DFT results

- SrRhSi (P4/nmm): PET-OMat-S (machine-learned potential) E_f -0.79 eV per atom
- Al6NbTi (C2/m): r²SCAN E_f -0.46 eV per atom
- KCsS (P4/nmm): r²SCAN mean atomic volume 36.1 Å³/atom
- ZnPt2Y (P4/mmm): N12 E_f -0.77 eV per atom
- Cs2Rb2TlBr5 (C2): DFT-LDA mean atomic volume 39.4 Å³/atom
- ZrGa2ZnN4 (I-4): GW (G₀W₀@HSE06) calculated band-gap energy 3.94 eV
- chalcopyrite silver indium ditelluride: HSE mean atomic volume 34.2 Å³/atom [measured: volume 33.02 Å³/atom (diffraction)]
- BeMgCsCl5 (P1): PET-OMat-S (machine-learned potential) K_0 7 GPa
- WTi (Fd-3m), at the lattice parameters of VW: r²SCAN calculated band-gap energy 0.00 eV
- Mn3VNb2 (P4/mmm): MACE-MPA-0 (machine-learned potential) mean atomic volume 13.7 Å³/atom
- ScIrGa2 (Cmcm), at 3 GPa: GGA-PBEsol lowest ω_opt(Γ) (< 0 if imaginary) 61.95 1/cm
- t-hafnium(IV) oxide, (100) biaxial strain, ε = -2.4%: GGA-PBEsol mean atomic volume 10.6 Å³/atom [measured: unstrained HfO2 (P21/c): volume 11.53 Å³/atom (diffraction)]